{"formula": "ordered Zr0.5Hf0.5N", "sg": "P4/mmm, tetragonal", "xc": "PBEsol", "enthalpy of formation [eV atom⁻¹]": -1.91}
{"formula": "HgS4SiZn", "sg": "I-4, tetragonal", "xc": "PET-OMAD-S (machine-learned potential)", "enthalpy of formation [eV atom⁻¹]": -0.59}
{"formula": "C5Ta4Zr", "sg": "R-3m, rhombohedral", "xc": "r2SCAN", "enthalpy of formation [eV atom⁻¹]": -0.81}
{"formula": "Al2Cu3Pt3", "sg": "R-3m, rhombohedral", "xc": "PBE", "remark": "doubtful: it includes the strain energy of another functional's geometry", "enthalpy of formation [eV atom⁻¹]": -0.48}
{"formula": "TaTe4W", "sg": "P-6m2, hexagonal", "xc": "LDA", "remark": "doubtful: it includes the strain energy of another functional's geometry", "enthalpy of formation [eV atom⁻¹]": -0.16}
{"formula": "W12Pt2AgAl", "sg": "P2/m", "xc": "LDA", "remark": "doubtful: it includes the strain energy of another functional's geometry", "enthalpy of formation [eV atom⁻¹]": 0.13}
{"formula": "FePt", "sg": "Pm-3m", "xc": "r2SCAN", "remark": "not the ground state", "enthalpy of formation [eV atom⁻¹]": -0.18, "experiment": "FePt (P4/mmm): formation enthalpy = -45.9 kJ/mol (give or take 0.02)"}
{"formula": "GaIMgTe2", "sg": "P2/m, monoclinic", "xc": "PET-OMAD-S (machine-learned potential)", "enthalpy of formation [eV atom⁻¹]": -0.38}
{"formula": "F2I2LiY", "sg": "R3m, rhombohedral", "xc": "PBE+D3(BJ)", "enthalpy of formation [eV atom⁻¹]": -2.50}
{"formula": "fluorite-type PtSn2", "xc": "PBEsol", "enthalpy of formation [eV atom⁻¹]": -0.43}
{"formula": "Al2N3Y", "sg": "Immm, orthorhombic", "xc": "PBEsol", "remark": "doubtful: it includes the strain energy of another functional's geometry", "enthalpy of formation [eV atom⁻¹]": -1.31}
{"formula": "ordered Ga2.5In0.5N2As", "sg": "P3m1, trigonal", "xc": "PBEsol", "enthalpy of formation [eV atom⁻¹]": -0.22}
{"formula": "K2Ni3Si5O14", "sg": "P-1", "xc": "PBE+U", "enthalpy of formation [eV atom⁻¹]": -2.59}
{"formula": "BiKO6Sn2", "sg": "P4/mmm, tetragonal", "xc": "PBE", "remark": "doubtful: it includes the strain energy of another functional's geometry", "enthalpy of formation [eV atom⁻¹]": -1.44}
{"formula": "NiRuSi2Ti", "sg": "I-4m2, tetragonal", "xc": "PBEsol", "remark": "doubtful: it includes the strain energy of another functional's geometry", "enthalpy of formation [eV atom⁻¹]": -0.60}
{"formula": "Ag3Sn4", "sg": "I4/mmm", "xc": "r2SCAN", "enthalpy of formation [eV atom⁻¹]": 0.15}
{"formula": "MgO3Zn2", "sg": "Cmc21, orthorhombic", "case": "Cmc21 ordering, 33% unlike pairs", "xc": "SevenNet-l3i5+D3(BJ) (machine-learned potential)", "enthalpy of formation [eV atom⁻¹]": -1.87}
{"formula": "CrB-type SiZr", "xc": "SevenNet-l3i5 (machine-learned potential)", "enthalpy of formation [eV atom⁻¹]": -0.94, "experiment": "SiZr (phase not stated): formation enthalpy = -155 kJ/mol (298 K)"}
{"formula": "TaVMoC2", "sg": "R3m", "xc": "WC", "remark": "doubtful: it includes the strain energy of another functional's geometry", "enthalpy of formation [eV atom⁻¹]": -0.44}
{"formula": "Ta2NbC3", "sg": "P-62c", "xc": "vdW-DF", "remark": "doubtful: it includes the strain energy of another functional's geometry", "enthalpy of formation [eV atom⁻¹]": -0.18}
{"formula": "AsCoCs2I", "sg": "Ima2, orthorhombic", "xc": "PBE", "remark": "doubtful: it includes the strain energy of another functional's geometry", "enthalpy of formation [eV atom⁻¹]": -0.35}
{"formula": "TaTi", "sg": "Pmmn, orthorhombic", "xc": "PBEsol", "enthalpy of formation [eV atom⁻¹]": 0.11}
{"formula": "Ga3PAsSb", "sg": "P3m1", "xc": "PBEsol", "enthalpy of formation [eV atom⁻¹]": -0.22}
{"formula": "Hf2N5V3", "sg": "R-3m, rhombohedral", "xc": "LAK", "remark": "doubtful: it includes the strain energy of another functional's geometry", "enthalpy of formation [eV atom⁻¹]": -1.28}